Computed values

With rev-vdW-DF2, we obtain for WMo₃S₇Se [P3m1, No. 156] a computed band gap of 0.59 eV.
Calculations on Ga2Al2GeO8 [Cm] (+2% uniaxial strain along [001]) with HSE06@PBE yield a computed band gap of 4.76 eV.
Experimentally, MgSe (F-43m) has a band gap of 4.05 eV (zinc blende, 300 K). Calculations on zincblende MgSe [F4̄3m, No. 216] with DFT-PBE yield a computed band gap of 2.54 eV.
Measurements on MoO2 (P42/mnm) at ambient pressure find a volume of 11.02 Å³/atom (diffraction). With DFT-PBE, we obtain for rutile MoO₂ (P = 5 GPa, relaxed from Pnnm) a volume of 11.4 Å³ per atom.
With DFT-PBEsol, we obtain for Co3Au3Sn2 [R-3m] a density of 12.69 g/cm³, a mean distance to the nearest neighbour of 2.566 Å, a lattice constant a of 4.074 Å, a lattice constant c of 27.44 Å and a mean distance from the Au site to its 14 nearest neighbours of 3.226 Å.
Calculations on MgZnSn₂O₆ (magnesium zinc tin oxide) [R3, No. 146] with PBE+D3 yield an electron effective mass of 0.21 electron masses.
In the lab, SiC (F-43m) shows a Poisson's ratio of 0.16 (beta, ceramic, sintered, about 93% dense), a microindentation hardness of 25.5 GPa (β), a longitudinal speed of sound of 11.2 km/s (cubic) and a Debye temperature of 1200 K (3C, quoted as acoustic-phonon Debye temperature, approximate). In the lab, SiC (phase not stated) shows a transverse speed of sound of 7.27 km/s (approximate). With optB86b-vdW, we obtain for zincblende SiC a Poisson's ratio (Hill average) of 0.165, a Vickers hardness (empirical estimate) of 28.00 GPa, a longitudinal speed of sound in a polycrystal of 12.05 km/s, a transverse speed of sound in a polycrystal of 7.632 km/s and an elastic Debye temperature of 1143 K.
Calculations on Ti₂SnSiO₈ [Pmmm, No. 47] with DFT-PBE yield a computed smallest direct gap of 1.332 eV.
With vdW-DF-C09, we obtain for Hf₄Zr₄C₃N₅ [Cm, No. 8] a density of states within about 0.4 eV of the Fermi level of 0.261 states/eV per atom.
With WC, we obtain for AuPdSn₂ intermetallic [P3̄1m, No. 162] (under 2 GPa pressure) a computed band gap of 0.00 eV.
Calculations on PbAl₂HfO₆ (lead aluminum hafnium oxide) [I4̄2m, No. 121] with DFT-PBEsol (remark: doubtful) yield a mean distance from the Hf site to its 4 nearest neighbours of 2.110 Å.
Calculations on a sheet of HfZr2S6 with DFT-PBEsol yield an electron affinity of 5.30 eV.
Calculations on KMgNiO₆I [P312, No. 149] with HSEsol yield a computed band gap of 3.95 eV.
With DFT-PBEsol, we obtain for VHI [P6₃/mmc, No. 194] (under 8 GPa pressure) a magnetic moment of 1.00 μB per atom.
Calculations on a 2D form of TaSe₂ (tantalum selenide) (uniaxial strain of -0.75% parallel to the shortest primitive vector) with MACE-MPA-0 (machine-learned potential) yield a lowest optical phonon at the zone centre (negative if imaginary) of 129.7 cm⁻¹.
Calculations on a sheet of SnV2S6 with WC yield a density of states within about 0.2 eV of the Fermi level of 0.726 states/eV per atom, a spin polarisation near the Fermi level of 76.51 % and a largest spin moment on one atom of 0.955 μB.